Computed values

| Compound | Space group | Case | Functional | V/N [Å³ per atom] | lab value |
|---|---|---|---|---|---|
| RhSn | P6_3/mmc | - | r2SCAN meta-GGA | 19.0 | RhSn (P213): volume 16.90 Å³/atom (diffraction) |
| CaScLi2Ga2 | P-3m1 | - | PET-OMat-S (machine-learned potential) | 21.0 | - |
| Ca2Au2AsBi | P3m1 | - | optB88-vdW | 24.8 | - |
| antifluorite Li2O | - | +1.5% uniaxial deformation along [001] | r2SCAN+D4 | 8.0 | unstrained Li2O (Fm-3m): volume 8.26 Å³/atom (diffraction) |
| ScYAl2N4 | P2/m | - | MACE-MPA-0+D3(BJ) (machine-learned potential) | 10.5 | - |
| In4N2PAs | Pm | - | PET-OMAD-S (machine-learned potential) | 20.8 | - |
| Al2Pd3Zn | P4/mmm | - | r2SCAN meta-GGA | 14.1 | - |
| Mo2Rh | Fd-3m | - | HSE06 hybrid DFT | 15.3 | - |
| ReB2 | P6_3/mmc | - | HSE06 hybrid DFT | 8.8 | - |
| Cs3RhF6 | R-3 | - | PET-MAD-S 1.6 (machine-learned potential) | 21.2 | - |
| Ga2AlN2P | Imm2 | +1.5% biaxial strain in the (100) plane | MACE-MPA-0 (machine-learned potential) | 14.3 | - |
| half-Heusler TaRhSn | - | +4.5% biaxial strain parallel to (001) | PET-MAD-S 1.6 (machine-learned potential) | 20.4 | - |